formula, space group, system, method, remark, result, lab value
4Hb-TaS2, "P6_3/mmc, No. 194", -, r²SCAN+D3(BJ), without LO-TO splitting, maximum zone-center phonon frequency (no LO-TO splitting) 400 cm-1, "TaS2 (2H, P63/mmc): highest zone-centre phonon = 400 cm⁻¹ (Raman spectroscopy)"
L11 PdPt, -, -, DFT-LDA, -, softest optical mode frequency at q = 0 (negative if unstable) 110.1 cm-1, -
CsRbAs2F8, C2, -, HSE06+BSE, -, binding energy of the lowest zero-momentum exciton 2.225 eV; energy of the first bright exciton 4.031 eV; refractive index at 589 nm including excitonic effects 1.617, -
Ca2SeH2, "I4/mmm, No. 139", -, DFT-LDA, -, c13 27.93 GPa; c33 94.09 GPa; c44 27.37 GPa; Poisson's ratio from the Hill-averaged bulk and shear moduli 0.247; longitudinal sound velocity v_l (polycrystalline) 5.495 km s⁻¹; shear sound speed (polycrystalline) 3.186 km s⁻¹, -
ZnSiS3, R-3, -, evGW0@r²SCAN, -, "calculated direct gap E_g,dir 3.188 eV", -
CuRhZrSc, "F-43m, No. 216", at 12 GPa, r²SCAN+D3(BJ)-ATM, -, average DOS within approximately ±0.2 eV of the Fermi level 0.647 states/eV per atom; average v_F 4.398 10⁵ m/s, -
TiPtCu2, I4/mmm, -, r2SCAN meta-GGA, -, D_calc 11.41 g/cm³; ⟨d_NN⟩ 2.644 Å; lattice constant a 3.740 Å; lattice parameter c 7.701 Å; average of the 12 shortest interatomic distances from the Pt site 2.671 Å, -
AgRh2Ru, "P3m1, No. 156", on the lattice of RuCo2Ag, MS2, -, average DOS within approximately ±0.2 eV of the Fermi level 1.194 states/eV per atom; average v_F 3.378 10⁵ m/s, -
Pt2HfS6, "C2/m, No. 12", -, HSE06+D3(BJ), -, effective mass of electrons 0.73 mₑ, -
CoK2F2Br2, "C2/m, No. 12", +1% biaxial strain in the (001) plane, HSE06 hybrid DFT, -, net spin moment 0.43 μB/atom, -
Hf2S, "P6_3/mmc, No. 194", +1.2% biaxial strain in the (10-10) plane, DFT (PBEsol), without LO-TO splitting, maximum zone-center phonon frequency (no LO-TO splitting) 314 cm-1, -
ZrSi2Ge, "I4/mmm, No. 139", -, DFT (PBEsol), -, V/N 16.3 Å3/atom, -